Simulation summary

[r2SCAN] PbCdF6 [R-3]: crystallographic density D_x = 5.77 g/cc, energy above the convex hull of competing phases = -21 meV/atom, E_coh = 3.39 eV atom⁻¹
[VASP (PBEsol, Makov-Payne)] O in Al11Ga36In1N48 at +1.5% strain: (+/−) CTL depth = -0.859 eV, optical ionisation energy = -0.266 eV
[our DFT code (PBE, five facets)] TaC (B₁) under conditions of carbon richness 0.2: A_{100}/A_total = 98.4 %, ⟨Φ⟩ = 3.63 eV, average surface stress = 4.44 N/m
[band alignment in G0W0 (on r2SCAN's bands)] K₂HgO₂ [I4/mmm, no. 139], (1 1 0) facet: G0W0 ionization potential = 5.62 eV, EA (G0W0, most stable surface) = 1.40 eV
[r2SCAN] ZnAl₂Rh₂O₇ [R3m, no. 160], (112̄0) facet: specific surface energy = 1.9 J/m2
[r2SCAN] Mg₂Ni₃Si Laves phase: crystallographic density D_x = 5.41 g/cc, energy above the convex hull of competing phases = -35 meV/atom, E_coh = 4.12 eV atom⁻¹, DOS at the Fermi level = 0.37 per eV per atom
[r2SCAN] CaAu₂Si₂ [I4/mmm, no. 139], (1 0 0) facet: WF = 4.3 eV
[r2SCAN+rVV10] rhombohedral BS: V/N = 14 Å³/atom
[r2SCAN] NbVC₂ [R3̄m, no. 166]: ΔH_f = -0.5 eV atom⁻¹
[DD-r2SCANH with spin-orbit coupling] TaSbO₅ [P1̄, no. 2]: DD-r²SCANH direct–fundamental gap difference E_g,dir − E_g = 0.15 eV
[r2SCAN] LaRhSi [I4₁md, no. 109]: net spin moment = 0.0 μ_B/atom
[vdW-DF-cx] Tl₂SnO₃ [C2/m, no. 12]: computed bandgap energy = 0.8 eV
[r2SCAN] YbCu [Pnma]: crystallographic density D_x = 9.13 g/cc, energy above the convex hull of competing phases = -28 meV/atom, E_coh = 3.19 eV atom⁻¹, DOS at the Fermi level = 0.81 per eV per atom
[r2SCAN+D4] RhOF [Pmmn]: ΔH_f = -1.3 eV atom⁻¹
[r2SCAN] EuCuTeF [P4/nmm, no. 129]: V/N = 20 Å³/atom
[r2SCAN] RaBaPt₂P₂ [P2₁, no. 4]: ΔH_f = -1.2 eV atom⁻¹
[PET-MAD, on structures that it relaxed and DFT didn't] Y₄Sn₂C [I4/mmm, no. 139], (0 0 1) facet (remark: on (001), nearest to Sn and Y): dissociative adsorption energy of N₂ with fragments on neighboring sites, relaxed and evaluated with a machine-learned potential = -2.10 eV
[r2SCAN (on a learned potential's structures, which DFT didn't relax again where its forces were small, with any size correction from that potential's own relaxations)] Pt₂Sc₂O₇ [Fd3̄m, no. 227], ion: Cu, by: interstitial, directions: 1: Cu interstitial migration barrier = 2.17 eV
[r2SCAN] Sc₂In₂Ti₃N₄ [R3̄m, no. 166]: V/N = 13 Å³/atom
[r2SCAN+rVV10] tetragonal scheelite BiVO₄ [I4₁/a, no. 88]: V/N = 13 Å³/atom; vs experiment: BiVO4 (Pbcn): volume 13.44 Å³/atom (diffraction)
[r2SCAN] PdPtCu [I4mm, no. 107]: G = 60 GPa, modulus of elasticity = 165 GPa
[VASP (PBEsol)] hydrogen dissolved in Cu alloyed with 100 ppm Sc at 300 °C: diffusion barrier = 0.410 eV, trap binding energy = 0.0670 eV
[r2SCAN] ZnBeS₂ [I4̄2d, no. 122]: crystallographic density D_x = 3.42 g/cc, energy above the convex hull of competing phases = 12 meV/atom, E_coh = 3.88 eV atom⁻¹
[r2SCAN] CeEuRu₆B₄ [Pmmm, no. 47]: maximum magnetic moment on an individual atom = 6.61 μ_B, μ_0M = 0.44 T, unsigned degree of spin polarisation at E_F = 28 %, energy gain of the FM state over the most stable alternative spin configuration = 9 meV per magnetic atom
[r2SCAN+rVV10] SrPd2Si2 [I4/mmm]: crystallographic density D_x = 6.47 g/cc, energy above the convex hull of competing phases = -18 meV/atom, E_coh = 4.86 eV atom⁻¹, DOS at the Fermi level = 0.54 per eV per atom
[HSE06] K2PtCl6-type Rb₂ZrI₆: computed lowest direct bandgap = 2.54 eV
[r2SCAN] NaMgVO4 [Pnma]: crystallographic density D_x = 3.27 g/cc, energy above the convex hull of competing phases = 0 meV/atom, E_coh = 5.36 eV atom⁻¹
[HSE06, with the vacuum from r2SCAN+rVV10] Tl₂SrXeS₂ [R3̄m, no. 166], (0001) facet: HSE06-calculated ionization energy (IE) = 4.78 eV, depth of the HSE06 conduction band minimum below the vacuum level = 1.99 eV
[band alignment in G0W0 (on r2SCAN's bands)] Ga₂Al₂SeS₅ [Pc, no. 7], (0 1 0) facet: G0W0 ionization potential = 7.17 eV, EA (G0W0, most stable surface) = 3.53 eV
[r2SCAN+rVV10] LiYSi [P6̄2m, no. 189], (303̄1) facet: specific surface energy = 1.4 J/m2
[r2SCAN] BaCa₃Hf₂O₇(O₂) [Pmc2₁, no. 26]: net spin moment = 0.0 μ_B/atom
[r2SCAN] LaThSiI [P3m1, no. 156] (remark: the magnetic order is undecided): maximum magnetic moment on an individual atom = 0.06 μ_B, μ_0M = 0.00 T, unsigned degree of spin polarisation at E_F = 15 %, energy gain of the FM state over the most stable alternative spin configuration = 1 meV per magnetic atom